triclinic Bi4 O7 in P-1, triclinic, biaxial ε∥ = -1%, (001) plane; evGW0@r2SCAN; calculated band gap 2.4 eV [experimental value: unstrained Bi4 O7 (P-1): band gap = 1.89 eV (optical gap quoted from earlier work)]
chalcopyrite zinc tin nitride, uniaxial [001] strain of +2%; r2SCAN; calculated smallest direct gap 0.349 eV
stannite-type Cu2ZnSiTe4; HSE06; calculated band gap 1.0 eV [experimental value: band gap = 1.47 eV (tetragonal)]
monoclinic Cl1 H1 K1 Na1 O1 in Pm, monoclinic; r2SCAN+D3(BJ); mean electronic relative permittivity 2.307; long-wavelength refractive index (mean over directions) 1.519
Cs3RbBr8 in Cm; PBEsol; volume 43 Å³/atom
tetragonal Ga2 Mg1 Sr1 Zn1 in I-4m2, tetragonal; PET-OMat-S (machine-learned potential); volume 23 Å³/atom
rhombohedral B1 In4 N1 P4 in R3m, rhombohedral; HSE06; volume 21 Å³/atom
zinc-blende aluminum phosphide in F-43m, cubic, biaxial ε∥ = +1.5%, (111) plane; WC; calculated band gap 1.3 eV [experimental value: unstrained AlP (F-43m): band gap = 2.45 eV (300 K, indirect absorption edge)]
tetragonal magnesium boron nitride in P4/mmm, tetragonal, biaxial ε∥ = +1.5%, (001) plane; TPSS (remark: doubtful: the gap is so narrow that the bands may be crossed or inverted); calculated smallest direct gap 0.286 eV
ErPtBi in F-43m, on the lattice of ErPtSb; LDA; density of states within about 0.2 eV of the Fermi level 5.871 states/eV per atom; mean Fermi velocity 0.345 10⁵ m/s; spin polarisation near the Fermi level -96.39 %; largest spin moment on one atom 2.700 μB
trigonal S2 Se4 Zr3 in P3m1, trigonal; optB88-vdW; calculated band gap 0.3 eV
LaPd2Ag3 in P6/mmm; HSE06; volume 20 Å³/atom
monoclinic Cd3 Ga1 In2 P3 Se3 in Cm, monoclinic, biaxial ε∥ = +1.6%, (010) plane; r2SCAN (remark: without LO-TO splitting); highest zone-center phonon 339 cm-1
CsCl-type RhIn in Pm-3m, +1.6% biaxial strain in the (110) plane, other dimensions held; r2SCAN; mean distance to the nearest neighbour 2.790 Å; shortest distance from Rh to its first shell of neighbours 2.790 Å; longest distance from Rh to its first shell of neighbours 2.819 Å
tetragonal As1 B2 P1 in I-42d, tetragonal, -4.5% strain along [110], no Poisson relaxation; r2SCAN (remark: doubtful); static dielectric constant 9
tetragonal Co1 Pt1 Si4 in P4/mmm, tetragonal; SevenNet-0 (machine-learned potential); volume 14 Å³/atom
tetragonal Al4 Ru2 Sc3 Ti3 in I4/mmm, tetragonal, +6.75% [100]/[001] shear strain; r2SCAN (remark: without LO-TO splitting); highest zone-center phonon 372 cm-1
orthorhombic B4 Ba2 Co1 Ir2 Rh1 in C222, orthorhombic; r2SCAN; lattice constant a 5.454 Å; lattice constant b 11.47 Å; lattice constant c 5.453 Å; density 8.413 g/cm³; mean distance to the nearest neighbour 2.321 Å
NbMo in Imma; r2SCAN; density 9.375 g/cm³; mean distance to the nearest neighbour 2.756 Å; lattice constant a 3.218 Å; lattice constant b 4.518 Å; lattice constant c 9.202 Å; shortest distance from Mo to another atom 2.737 Å
Ag3CuCl4 in I-42m; GFN1-xTB (tight binding) (remark: doubtful); hole mass (harmonic mean over directions) 4.954 m_e
Ir2CuZn in P4mm, +1.5% uniaxial strain along [100], other dimensions held; LDA; density of states within about 0.2 eV of the Fermi level 0.785 states/eV per atom; mean Fermi velocity 3.505 10⁵ m/s; energy relative to the unstrained cell 3.770 meV/atom; uniaxial stress, positive in tension 6.051 GPa
rhombohedral Hg1 Pb3 Se3 Te1 in R3m, rhombohedral, at 2 GPa; r2SCAN; volume 27 Å³/atom
tetragonal Ag2 Cu1 Zr1 in I-4m2, tetragonal; WC; density of states within about 0.2 eV of the Fermi level 0.791 states/eV per atom; mean Fermi velocity 3.957 10⁵ m/s
rhombohedral Co3 Ge1 Ru1 Si3 in R3, rhombohedral; mBEEF (remark: doubtful: it includes the strain energy of another functional's geometry); formation energy -0.5 eV/atom
orthorhombic Hf1 N3 Sc2 in Immm, orthorhombic; MACE-MPA-0 (machine-learned potential); bulk modulus 228 GPa
1T-zirconium ditelluride in P-3m1, trigonal; LDA; lowest optical phonon at the zone centre (negative if imaginary) 103.6 cm⁻¹
orthorhombic Cu2 Si1 in Immm, orthorhombic; optB88-vdW; calculated band gap 0.0 eV
orthorhombic S1 Se1 Sn1 Sr1 in Pmm2, orthorhombic; PBEsol; lattice constant a 4.222 Å; lattice constant b 5.946 Å; lattice constant c 4.352 Å; density 4.823 g/cm³; mean distance to the nearest neighbour 2.861 Å
trigonal Cs1 F6 Rb1 Te1 in P3, trigonal, +1% biaxial strain parallel to (0001), zero out-of-plane strain; r2SCAN; energy relative to the unstrained cell 0.698 meV/atom; mean in-plane stress, positive in tension 0.583 GPa
anticotunnite lithium oxide, uniaxial [010] strain of -0.5%; PBEsol; calculated smallest direct gap 5.708 eV
ScRhNiCu in F-43m; mBEEF; mean Fermi velocity 3.781 10⁵ m/s
chalcopyrite cadmium germanium arsenide in I-42d, tetragonal; r2SCAN; volume 25 Å³/atom